Computed values

## CaGa2C2 (space group P2/m)
DFT (PBE) results
a: 4.219 angstrom
b-axis lattice constant: 3.299 angstrom
cell length c: 5.693 angstrom
volumetric mass density: 4.421 g/cm³
nearest-neighbor distance averaged over all atoms: 2.147 angstrom
angle between the a and c axes of the conventional cell: 105.2 degrees

## monoclinic CrFeB8 (space group P2/m), (1 1 0) slab, 5.0 Å film
DFT (PBE) results
remark: doubtful
work function: 5.06 eV

## tetragonal BaAgNiP2 (space group I-4m2), (1 0 0) slab, 4.1 Å film
DFT-LDA results
DOS within ~0.2 eV of EF: 0.696 states/eV per atom

## trigonal ScInGa2O6 (space group P-3m1), Cd substituting for Ga (Cd_Ga), 1 in 6
DFT (PBE) results
total spin magnetic moment of the cell: 1 μB
largest on-site spin moment: 0.219 μB

## calcite-type titanium borate
DFT (PBE) results
volume per atom: 9.6 Å^3/atom
experiment: volume = 9.42 Å³/atom (diffraction)

## FeB-type manganese monoboride, (0 0 1) slab, 8.2 Å film
r2SCAN meta-GGA results
theoretical bandgap energy: 0.00 eV
experiment: bulk MnB (Pnma): band gap = 0 eV (a metal, no gap)

## tetragonal ordered GaAs0.2Sb0.8 (space group I-4), (1 0 0) slab, 19.0 Å film
MACE-MPA-0 (machine-learned potential) results
specific surface energy: 0.61 J m-2

## trigonal GaAl2Sb3 (space group P3m1), neutral vacancy on the Ga sublattice (V_Ga), 24-atom cell, from the pure elements
DFT (PBE) results
remark: doubtful: it includes the strain energy of another functional's geometry
E_form: 1.83 eV

## zinc-blende AlAs (space group F-43m), (110) surface, 12.2 Å film
PET-MAD-S 1.6 (machine-learned potential) results
specific surface energy: 0.84 J m-2

## Hg4TeS3 (space group P-43m), neutral Te vacancy, 32-atom cell
PBE0 results
theoretical widest band gap in the vicinity of the Fermi level: 1.765 eV
theoretical electronic gap between occupied and empty levels: 1.765 eV

## CuPt-ordered In0.5Ga0.5Sb, (11-20) slab, 4.4 Å film
PET-OMat-S (machine-learned potential) results
specific surface energy: 0.32 J m-2

## Cr2AlB2 MAB phase, Ga substituting for Al (Ga_Al), under +1% of biaxial strain in the (100) plane (on the ordered crystal's own axes), 1 in 5
DFT (PBE) results
remark: doubtful: it includes the strain energy of another functional's geometry
energy of substitution: 0.82 eV

## orthorhombic HgLiTe (space group Pnma), (1 0 0) slab, 15.7 Å film
DFT (PBE) results
remark: doubtful: the cells may differ in a second way, such as a distortion that only some of them made, so their differences needn't come from the stated change
work function: 4.47 eV

## t-zirconia, (1 0 0) slab, 3.6 Å film
vdW-DF-cx results
ionisation energy: 6.36 eV

## C15 NbCr2 (space group Fd-3m), neutral vacancy on the Cr sublattice (V_Cr), 24-atom cell
DFT (PBE) results
remark: doubtful
DOS within ~0.4 eV of EF: 1.054 states/eV per atom

## orthorhombic ordered Sn0.5Si0.5O2 (space group P21212), (0 1 0) slab, 9.8 Å film
WC results
theoretical bandgap energy: 1.76 eV